Compound & Space group & Case & Theory & Remark & Result & experimental value \\
\hline
ZnIn$_{2}$Ga$_{2}$As$_{4}$Te & Cm, No. 8 & - & HSE06 & - & calculated least direct gap 0.93 eV & - \\
ordered Na$_{0.5}$Li$_{0.5}$TaO$_{2}$ & P-3m1, No. 164 & - & r2SCAN & - & magnetic moment 0.0 μB per atom & - \\
aluminum tetraoxycarbide & Cmc2$_{1}$, No. 36 & - & r2SCAN & - & lattice thermal conductivity along a at 300 K by the Boltzmann equation in r2SCAN 59.75 W/(m K); lattice thermal conductivity along b at 300 K by the Boltzmann equation in r2SCAN 37.10 W/(m K); lattice thermal conductivity along c at 300 K by the Boltzmann equation in r2SCAN 46.35 W/(m K); free path beyond which half of the heat is carried at 300 K by the Boltzmann equation in r2SCAN 201.1 nm; mean lattice thermal conductivity with one isotope of each element at 300 K by the Boltzmann equation in r2SCAN 47.82 W/(m K); share of the heat-carrying phonons' scattering that is by four-phonon collisions at 300 K by the Boltzmann equation in r2SCAN 3.2 % & - \\
Ga5Si2As5Se4 & C2 & - & r²SCAN+rVV10 & - & magnetic moment 0.0 μB per atom & - \\
W$_{2}$SiS$_{6}$ & Aem2, No. 39 & temperature: 300 & Boltzmann equation in r²SCAN+rVV10 & - & mean lattice thermal conductivity in r2SCAN with dispersion forces at 300 K 14.5 W/(m K); mean width of the phonons, as a share of their frequency, at 300 K by the Boltzmann equation in r2SCAN 3.26 %; share of the lattice thermal conductivity that is tunnelling between modes at 300 K by the Boltzmann equation in r2SCAN 2.62 % & - \\
Pb$_{3}$Ge$_{10}$Te$_{10}$S$_{3}$ & R3, No. 146 & temperature: 300, bands: hse06, carriers: holes, doping: 19 & AMSET without the carriers' screening of phonons (r²SCAN's bands fitted to HSE06's, with spin-orbit coupling) & - & share of polar phonons in the pure crystal's scattering of holes at 300 K 67 %; rate at which polar phonons scatter holes in the pure crystal at 300 K 39.4 per ps; Seebeck coefficient with 10¹⁹ holes per cm³ at 300 K by AMSET 343 μV/K & - \\
BeTe & F-43m & - & Boltzmann equation in r²SCAN & - & share of the lattice thermal conductivity that is tunnelling between modes at 300 K by the Boltzmann equation in r2SCAN 0.23 %; ratio of the best direction's lattice thermal conductivity to the worst's at 300 K by the Boltzmann equation in r2SCAN 1.00; lattice thermal conductivity in its worst direction at 300 K by the Boltzmann equation in r2SCAN 77.32 W/(m K); mean width of the phonons, as a share of their frequency, at 300 K by the Boltzmann equation in r2SCAN 0.23 %; mean lattice thermal conductivity in r2SCAN at 300 K 77.3 W/(m K) & - \\
ordered In$_{0.5}$Al$_{0.5}$P & I-42d, No. 122 & bands: hse06, direction: fastest, kelvin: 300, field: 100, length: 50, height: 0.02 & ensemble Monte Carlo (on r²SCAN's valleys corrected by HSE06, with an input set by hand) & with an input chosen by hand & electron mobility along the field by Monte Carlo 330 cm²/(V s) & - \\
Cu$_{3}$O$_{4}$ & P4/m, No. 83 & temperature: 300 & Boltzmann equation in PET-MAD, on a structure that the potential relaxed and DFT didn't & - & mean lattice thermal conductivity at 300 K by the Boltzmann equation in a learned potential 55.63 W/(m K); lattice thermal conductivity in its best direction at 300 K by the Boltzmann equation in a learned potential 116.11 W/(m K); lattice thermal conductivity in its worst direction at 300 K by the Boltzmann equation in a learned potential 25.39 W/(m K); ratio of the best direction's lattice thermal conductivity to the worst's at 300 K by the Boltzmann equation in a learned potential 4.57; mean lattice thermal conductivity with one isotope of each element at 300 K by the Boltzmann equation in a learned potential 58.86 W/(m K); mean width of the phonons, as a share of their frequency, at 300 K by the Boltzmann equation in a learned potential 0.58 % & - \\
Cs$_{8}$Pt & I4/m, No. 87 & (110) surface & r2SCAN & - & surface energy 0.1 J/m² & - \\
arsenic triselenide & Pnma, No. 62 & - & r²SCAN+rVV10 & - & density 5.15 g/cm³; energy above competing phases 34 meV/atom; cohesive energy 2.95 eV/atom & As2Se3 (amorphous): density = 4.62 g/cm³ (bulk glass); As2Se3 (phase not stated): cohesive energy = 2.93 eV per atom (heats of formation) \\
TaP & P63/mmc & - & a learned potential, harmonic, on a structure that the potential relaxed and DFT didn't & - & lowest optical phonon at Γ (negative if imaginary) by a learned potential 121 cm⁻¹; highest phonon at Γ without the LO shift by a learned potential 399 cm⁻¹; lowest phonon among the waves that double the cell (negative if imaginary) by a learned potential -51 cm⁻¹; most imaginary phonon (negative, or 0 if there is none) by a learned potential -51 cm⁻¹; top of the phonon spectrum by a learned potential 399 cm⁻¹ & TaP (I41md): highest zone-centre phonon = 411 cm⁻¹ (single crystal, Raman at room temperature) \\
MgMnTi3O8 & Pmn21 & - & r²SCAN+U & - & largest atomic moment 3.98 μB; magnetisation 0.00 T; lead of parallel spins over the best other order -3.3 meV per magnetic atom & - \\
Na$_{4}$CaBi$_{2}$ & P2$_{1}$/m, No. 11 & (010) surface & r²SCAN+rVV10 & - & surface energy 0.4 J/m² & - \\
Th3P4-type Th$_{3}$As$_{4}$ & - & carriers: electrons & PBEsol, with HSE06's band energies & - & electron mobility from full matrix elements, along the best axis 570 cm²/(V s); weighted electron mobility, the mobility times the density-of-states mass to the power 3/2 190 cm²/(V s); momentum relaxation time of electrons 100 fs; size of the Seebeck coefficient with 10¹⁸ electrons per cm³, by that model 370 μV/K; acoustic phonons' share of the electrons' resistance, to the nearest 5% 5 %; electrons' density-of-states mass on HSE06's bands 0.48 mₑ & - \\
CoNi$_{3}$Si$_{8}$ & Cmmm, No. 65 & - & r2SCAN & - & volume 13 Å³ per atom & - \\
In$_{9}$O$_{8}$ & Fm-3m, No. 225 & (331) surface & r2SCAN & - & surface energy 0.5 J/m² & - \\
Zr$_{4}$Mo$_{3}$Re$_{5}$ & P-6m2, No. 187 & - & r2SCAN & - & magnetic moment 0.0 μB per atom & - \\
iron(II) tantalate & P4$_{2}$/mnm, No. 136 & - & HSE06, on the structure from r²SCAN+U, of the electrons alone, at long wavelengths & - & refractive index 2.205; birefringence 0.096 & refractive index = 2.27 (tapiolite, at 671 nm) \\
K3In13As10 & R3m & temperature: 300 & Boltzmann equation in PET-MAD, on a structure that the potential relaxed and DFT didn't & - & mean lattice thermal conductivity at 300 K by the Boltzmann equation in a learned potential 0.76 W/(m K); lattice thermal conductivity in its best direction at 300 K by the Boltzmann equation in a learned potential 0.78 W/(m K); lattice thermal conductivity in its worst direction at 300 K by the Boltzmann equation in a learned potential 0.76 W/(m K); ratio of the best direction's lattice thermal conductivity to the worst's at 300 K by the Boltzmann equation in a learned potential 1.03; mean lattice thermal conductivity with one isotope of each element at 300 K by the Boltzmann equation in a learned potential 0.77 W/(m K); mean width of the phonons, as a share of their frequency, at 300 K by the Boltzmann equation in a learned potential 2.85 % & - \\
Ba$_{8}$Pb$_{3}$Bi$_{4}$PtO$_{24}$ & R-3, No. 148 & - & r²SCAN+rVV10 & - & volume 16 Å³ per atom & - \\
CaIr$_{4}$B$_{4}$ & P4$_{2}$/n, No. 86 & - & PBEsol & - & density 12.53 g/cm³; energy above competing phases -16 meV/atom; states at Fermi level 0.48 per eV per atom & - \\
LiIr2Sn3 & P63/mmc & - & r2SCAN & - & magnetic moment 0.0 μB per atom & - \\
Lu$_{2}$CdS$_{4}$ thiospinel & - & - & HSE06 & - & calculated band gap 2.1 eV & band gap = 2.5 eV (powder, 300 K, optical) \\